Experiment gives unstrained FeAl (Pm-3m) an ordered moment of 0 μB (for Fe).
Task: estimate the HSE06 hybrid DFT result for cubic FeAl (space group Pm3̄m) (under +3% shear between [001] and [110]) (remark: doubtful: the cells may be in different spin or electronic states, so their differences needn't come from the stated change).
Answer: electronic density of states near the Fermi level (within about 0.2 eV) 0.164 states/eV per atom, spin polarization around the Fermi energy -18.96 % and largest single-site spin moment (m_max) 1.036 μB

Q: What does WC give for Zr3NbAl2C2 (space group P3m1) (+1% biaxial strain in the (0001) plane)?
A: The electronic density of states near the Fermi level (within about 0.2 eV) is 0.379 states/eV per atom, the elastic strain energy is 2.915 meV/atom and the mean biaxial stress (tension positive) is 2.681 GPa.

Q: What does HSE12 give for LaZrN2 (space group P4/mmm)?
A: The electronic density of states near the Fermi level (within about 0.2 eV) is 0.195 states/eV per atom and the average band velocity magnitude at E_F is 10.17 10⁵ m/s.

Task: estimate the r2SCAN meta-GGA result for monoclinic Ni₃Au₂CuSn₂ (space group Pm) (+2.4% strain along the [100] axis, no transverse cell relaxation).
Answer: electronic density of states near the Fermi level (within about 0.2 eV) 0.544 states/eV per atom, elastic strain energy 4.689 meV/atom and uniaxial stress (tension positive) 3.900 GPa

Q: What does HSE06 hybrid DFT give for rhombohedral Bi (under biaxial strain of +2% in the (101̄0) plane, other dimensions fixed)?
A: The electronic density of states near the Fermi level (within about 0.2 eV) is 0.052 states/eV per atom.

Task: estimate the HSE06 hybrid DFT result for tetragonal La₂MnPd₃P₄ (space group P4̄m2) (remark: not the ground state).
Answer: electronic density of states near the Fermi level (within about 0.2 eV) 0.210 states/eV per atom, spin polarization around the Fermi energy 14.89 % and largest single-site spin moment (m_max) 4.267 μB

Q: What does EV93 give for hexagonal FeCoSi (space group P6₃/mmc) (keeping the FeCoGa lattice)?
A: The electronic density of states near the Fermi level (within about 0.2 eV) is 1.003 states/eV per atom, the spin polarization around the Fermi energy is -46.70 % and the largest single-site spin moment (m_max) is 2.495 μB.

Q: What does DFT (PBEsol) give for orthorhombic Fe₂PtNi₅ (space group Cmmm) ((001)-plane biaxial strain: +1%)?
A: The electronic density of states near the Fermi level (within about 0.2 eV) is 0.794 states/eV per atom, the spin polarization around the Fermi energy is -59.70 %, the largest single-site spin moment (m_max) is 2.915 μB, the elastic strain energy is 1.737 meV/atom and the mean biaxial stress (tension positive) is 2.532 GPa.